DFT results

FeTaSe4 (P-6m2) (no spin) was studied in DFT (PBE), where its computed band gap equals 0.00 eV.

BAlSb2 (P3m1) was studied in WC, where its computed band gap equals 0.00 eV.

Ru3HgC (Pm-3m) (-2% uniaxial strain along [110]) was studied in rev-vdW-DF2, where its computed band gap equals 0.00 eV.

SnSi4C5 (R3m) (+3% biaxial strain in the (0001) plane, other dimensions held) was studied in DFT (PBEsol), where its computed band gap equals 0.96 eV.

Within PBE0@PBE, a 2D sheet of WSSe (-1.5% biaxial strain in its plane) is found to have a computed band gap of 2.92 eV.

ZrTa6C7 (R-3m) (-1% uniaxial strain along [0001]) was studied in DFT (PBEsol), where its computed band gap equals 0.00 eV.

Within PBE0@PBE, Ge3Si3N8 (C2) is found to have a computed band gap of 5.20 eV.

Within GW (G0W0@PBE), bismuth oxide fluoride (BiOF) (R-3m) (-3.6% biaxial strain in the (0001) plane, other dimensions held) is found to have a computed band gap of 3.79 eV. In experiments on BiOF (P4/nmm), the optical gap is 3.67 eV (from a Tauc plot for an indirect gap, at an unstated temperature, by diffuse reflectance, on a powder).

Mo2SSe3 (P-6m2) was studied in HSE06@PBE, where its computed band gap equals 0.83 eV.

Within HSE06 hybrid DFT, titanium diselenide (TiSe2) (P42/nmc) is found to have a computed band gap of 0.43 eV. Experiment gives TiSe2 (1T, normal (undistorted) phase, P-3m1) a band gap of 0.08 eV (single crystal, ARPES).

In2AlP3 (P3m1) was studied in PBE0@PBE, where its computed band gap equals 2.61 eV.

2H-silicon carbide (+0.75% biaxial strain in the (0001) plane) was studied in PBE0@PBE, where its computed band gap equals 3.89 eV. Experimentally, unstrained SiC (2H, P63mc) has a band gap of 3.3 eV (indirect).